Simulation summary

- KGdTe$_2$ (R-3m, No. 166), under uniaxial strain of -0.8% in the [0001] direction: TASK largest on-site spin moment 6.784 μ_B
- Fr$_2$MoOI$_5$ (I4mm, No. 107), under uniaxial strain of -3% in the [110] direction: PBEsol+U+SOC (remark: not the ground state) largest on-site spin moment 1.045 μ_B, highest atom-resolved orbital moment m$_L$ in absolute value 0.121 μ_B
- FeF$_4$ (iron(IV) fluoride) (Cmmm, No. 65), under uniaxial strain of +0.75% in the [100] direction: LC-ωPBE (remark: not the ground state) largest on-site spin moment 3.246 μ_B
- VF2Cl2 (P2/c), at 1.5 GPa: r²SCAN largest on-site spin moment 0.837 μ_B
- V2MoWO10 (P-4): LDA (remark: not the ground state) largest on-site spin moment 0.730 μ_B
- LiFe$_2$IO$_6$ (R3, No. 146): LDA+U largest on-site spin moment 4.101 μ_B
- VS$_2$ (vanadium(IV) sulfide) (Pa-3, No. 205), in the unit cell of MnS$_2$: r²SCAN largest on-site spin moment 2.265 μ_B
- MnGa2S4 (I-4), +3% biaxial strain in the (001) plane: PBEsol largest on-site spin moment 4.145 μ_B, strain-induced change in total energy 5.495 meV per atom, average in-plane stress (σ$_{xx}$ + σ$_{yy}$)/2 (tensile > 0) 1.352 GPa
- Ba2LaRuO6 (P-1, No. 2): TASK (remark: not the ground state) largest on-site spin moment 2.174 μ_B [expt.: ordered moment 1.96 μB (powder, for Ru, neutron diffraction)]
- Cd2MnI5Cl (Cm), -3% uniaxial strain along [100]: r²SCAN largest on-site spin moment 4.509 μ_B
- ilmenite-type MnNiO3 (R-3), -3% biaxial strain in the (0001) plane, other dimensions held: vdW-DF-cx largest on-site spin moment 2.287 μ_B [expt.: unstrained MnNiO3 (R-3): ordered moment 2.2 μB (for Mn, neutron diffraction)]
- Cs$_2$MoF$_5$ (P4/mmm, No. 123), -1.5% biaxial strain parallel to (001): HSE06 (remark: not the ground state) largest on-site spin moment 1.957 μ_B, strain-induced change in total energy 1.188 meV per atom, average in-plane stress (σ$_{xx}$ + σ$_{yy}$)/2 (tensile > 0) -0.559 GPa
- MoTlOCl$_4$ (C2, No. 5), +0.75% biaxial strain parallel to (100): r²SCAN largest on-site spin moment 0.467 μ_B
- La$_2$CoNiO$_6$ (R-3, No. 148), [11-20], [1-100] shear strain component = +2.4%: HISS largest on-site spin moment 1.695 μ_B, strain-induced change in total energy 1.557 meV per atom, shearing stress 1.883 GPa
- Rb$_4$RuO$_4$ (C2/m, No. 12), [100], [010] shear strain component = +3.38%: PBEsol+SOC largest on-site spin moment 1.231 μ_B, highest atom-resolved orbital moment m$_L$ in absolute value 0.035 μ_B
- MnHgCl2 (C2/m), +2.4% biaxial strain in the (010) plane, other dimensions held: SOGGA11-X largest on-site spin moment 4.580 μ_B